Computed values

## half-Heusler LiZnAs in F-43m
PET-OMAD-S (machine-learned potential) results
cell volume per atom: 16.9 Å3/atom

## Na5AgAs2S8 in Pm
r2SCAN results
strong optical absorption onset E_onset at 10 μm⁻¹: 2.873 eV
reflectance at 589 nm: 16.56 %
optical constant n at 589 nm: 2.372
optical constant n at 193 nm: 2.194
193 nm extinction coefficient: 0.835

## Mo8Ru in I4/mmm
HSE06 results
theoretical E_g: 0.00 eV

## Au2Ag7InSn2 in P3m1
r2SCAN results
a-axis length: 3.079 angstrom
lattice constant c: 28.24 angstrom

## BaMn2Ge2 in I4/mmm, Y substituting for Ba, 1 in 5
MACE-MPA-0 (machine-learned potential) results
remark: doubtful: it relaxed to a cell whose proportions differ from the given one's by over 8%
energy of substitution: -0.18 eV

## FrK2As(110) surface in Fm-3m, 5.9 Å film
r2SCAN results
ionization potential: 1.84 eV

## NaCrSe2 in R3m
PBEsol results
cell volume per atom: 20.4 Å3/atom
experiment: NaCrSe2 (R-3m): volume = 20.50 Å³/atom (300 K, diffraction)

## Zr4GaC2 in Cmcm, point defect Zr_Ga⁰, 42-atom cell, from the pure elements
r2SCAN results
formation energy: 3.42 eV

## BaAlGaB2O7 in R3
SCAN results
electron effective mass m*: 0.55 m0

## hcp Fe in P63/mmc, Ir substituting for Fe, 1 in 36
optPBE-vdW results
D(E) averaged from about 0.4 eV below to about 0.4 eV above E_F: 1.321 states/eV per atom
maximum spin magnetic moment on a single atom: 0.140 μ_B

## Hg3Zn5Te8 in Cm, point defect v_Te⁰ (site 3 of 6), 32-atom cell, from the pure elements
optPBE-vdW results
remark: doubtful: it includes the strain energy of another functional's geometry
formation energy: 2.64 eV

## Mg3Cd2Zn3S8 in Pm, point defect Mg_Cd⁰ (site 2 of 2), 32-atom cell, from the pure elements
SCAN+rVV10 results
remark: doubtful: it includes the strain energy of another functional's geometry
formation energy: -1.87 eV